Within revTPSS, PbPt$_{2}$Ti$_{2}$Si (space group R3m, rhombohedral) is found to have a V/N of 18.5 Å³/atom. Within GGA-PBEsol, Ti$_{4}$SiC$_{2}$Sb (space group P-6m2, hexagonal) is found to have a V/N of 13.6 Å³/atom. LiSrO$_{2}$ (space group P4/mmm, tetragonal) was studied in r²SCAN-L, where its V/N equals 13.2 Å³/atom. Within r²SCAN, Ga$_{3}$Sc$_{5}$N$_{8}$ (space group Immm, orthorhombic) is found to have a V/N of 10.7 Å³/atom. Within r²SCAN+D3(BJ), Ca4Cd (space group P-1) is found to have a V/N of 36.1 Å³/atom. AsTe$_{2}$ (space group P-3m1, trigonal) was studied in r²SCAN+SOC, where its V/N equals 28.1 Å³/atom. GaInPAs (space group Pmm2, orthorhombic) was studied in GGA-PBEsol, where its V/N equals 23.9 Å³/atom. Within GGA-PBEsol, Hg$_{8}$S$_{3}$Se$_{5}$ (space group R3m, rhombohedral) is found to have a V/N of 27.5 Å³/atom. YKO$_{2}$ (space group P6$_{3}$/mmc, hexagonal) was studied in PBE0, where its V/N equals 16.0 Å³/atom. CuAu$_{7}$ (space group Fm-3m, cubic) was studied in SG4, where its V/N equals 16.4 Å³/atom. InFeMn$_{2}$ (space group P4/mmm, tetragonal) was studied in GGA-PBEsol, where its V/N equals 13.6 Å³/atom. Within PET-OMat-S (machine-learned potential), SnNiO$_{3}$ (space group R3c, rhombohedral) (remark: not the ground state) is found to have a V/N of 11.4 Å³/atom. MoSi2-type Ti2Pd (space group I4/mmm) was studied in PET-OMat-S (machine-learned potential), where its V/N equals 16.2 Å³/atom. Measurements on it find a volume of 16.00 Å³/atom (diffraction). Sr$_{2}$SSe (space group R-3m, rhombohedral) was studied in r²SCAN-L, where its V/N equals 28.9 Å³/atom. Within r²SCAN, CaGaH5 (space group P21) (+3% biaxial strain in the (001) plane) is found to have a V/N of 11.0 Å³/atom. IrB (space group P6$_{3}$/mmc, hexagonal) was studied in HSE, where its V/N equals 10.3 Å³/atom. Within MACE-MPA-0 (machine-learned potential), In$_{2}$NBi (space group P4/nmm, tetragonal) is found to have a V/N of 22.6 Å³/atom. Within PBEsol+U, CdHgZn2S4 (space group R3m) (-4.5% uniaxial strain along [11-20]) is found to have a V/N of 21.4 Å³/atom. Si$_{5}$GeSn$_{4}$ (space group R3m, rhombohedral) (pressurized to 4 GPa) was studied in rev-vdW-DF2, where its V/N equals 25.3 Å³/atom. InAu$_{2}$Y$_{3}$ (space group P4/mmm, tetragonal) (+1% biaxial strain parallel to (100)) was studied in HSE, where its V/N equals 24.8 Å³/atom. RuMoV$_{2}$ (space group P4/mmm, tetragonal) was studied in HSE12s, where its V/N equals 13.5 Å³/atom. wolframite-type NiMoO4 (space group P2/c) (-2.4% uniaxial strain along [100]) was studied in r²SCAN (remark: not the ground state), where its V/N equals 10.4 Å³/atom. Within r²SCAN, SnCu$_{2}$SiP$_{4}$ (space group I-4, tetragonal) is found to have a V/N of 19.3 Å³/atom. Within non-SCC DFTB (tight binding), 27R-SiC (+1.5% strain applied along the [1-100] axis) is found to have a V/N of 10.7 Å³/atom. Experiment gives unstrained SiC (27-layer polytype, R3m) a volume of 10.34 Å³/atom (diffraction).